Formula & Space group & Theory & V/N [Å³/atom] & measured \\
\hline
F$_{2}$Mg$_{2}$Pt & P$\bar{3}$m1, #164 & r2SCAN & 13.6 & - \\
Ca$_{2}$HfSe$_{4}$ & Fd$\bar{3}$m, #227 & r2SCAN & 28.9 & - \\
GaPt$_{5}$ & P6$_{3}$/mcm, #193 & r2SCAN & 15.1 & - \\
Ge$_{2}$La$_{3}$N$_{6}$ & I4/mmm, #139 & r2SCAN & 14.0 & - \\
IrOs$_{3}$Zr$_{2}$ & R$\bar{3}$m, #166 & r2SCAN & 16.8 & - \\
SrAl2Se4 & Cccm & r2SCAN+rVV10 & 26.5 & - \\
BPd$_{6}$Y$_{2}$ & Fm$\bar{3}$m, #225 & r2SCAN & 16.2 & - \\
Cu$_{2}$RbSi & P6$_{3}$/mmc, #194 & r2SCAN+rVV10 & 22.5 & - \\
AgBa$_{2}$Si$_{2}$Y & P$\bar{4}$m2, #115 & r2SCAN+rVV10 & 28.8 & - \\
BaIn & Pm$\bar{3}$m, #221 & r2SCAN & 38.8 & - \\
LaRu$_{2}$ & P6$_{3}$/mmc, #194 & PBE & 19.1 & LaRu2 (Fd-3m): volume = 19.49 Å³/atom (diffraction) \\
PPtRu$_{2}$Si & P3m1, #156 & r2SCAN & 14.4 & - \\
MgAlBO4 & Pnma & r2SCAN & 8.7 & volume = 8.66 Å³/atom (diffraction) \\
Co$_{5}$Ir$_{3}$P$_{4}$ & P$\bar{4}$3m, #215 & PBE & 12.7 & - \\
Rh3Si2Te4 & P21/c & r2SCAN+rVV10 & 20.1 & - \\
BaCdO$_{2}$ & Pnma, #62 & r2SCAN & 16.9 & volume = 16.86 Å³/atom (diffraction) \\
orthorhombic silver chromate & - & r2SCAN+U & 13.7 & volume = 13.99 Å³/atom (diffraction) \\
GdMg$_{2}$ & P6$_{3}$/mmc, #194 & r2SCAN & 26.6 & GdMg2 (Fd-3m): volume = 26.04 Å³/atom (diffraction) \\
IrPtSi & Pnma, #62 & r2SCAN & 14.1 & - \\
AcInSi & Imma, #74 & r2SCAN & 27.7 & - \\
B$_{2}$P$_{4}$W & P6$_{3}$mc, #186 & r2SCAN & 13.7 & - \\
MgZn2-type Re$_{2}$Y & - & r2SCAN & 18.6 & - \\
LaRuSb & P4/nmm & r2SCAN & 24.7 & - \\
tungsten trioxide & P2$_{1}$/c, #14 & r2SCAN & 13.3 & WO3 (P4/nmm): volume = 13.83 Å³/atom (diffraction) \\
B$_{2}$CNi$_{2}$Tb & I4/mmm, #139 & r2SCAN & 10.8 & volume = 10.96 Å³/atom (diffraction) \\
SrLuPd2Ag & Pmmn & r2SCAN & 22.4 & - \\
LaLuSb$_{2}$ & R$\bar{3}$m, #166 & r2SCAN+rVV10 & 31.1 & - \\
F$_{3}$SnTl & R3c, #161 & optB86b-vdW & 19.9 & - \\
antiperovskite AlNSc$_{3}$ & - & r2SCAN & 17.1 & - \\
CRe$_{2}$ScSi & Cmcm, #63 & r2SCAN & 14.9 & - \\
Pd$_{11}$Zr$_{6}$ & C2/m, #12 & r2SCAN & 17.4 & - \\
AlNaO$_{6}$SrTe & I$\bar{4}$, #82 & r2SCAN & 11.1 & - \\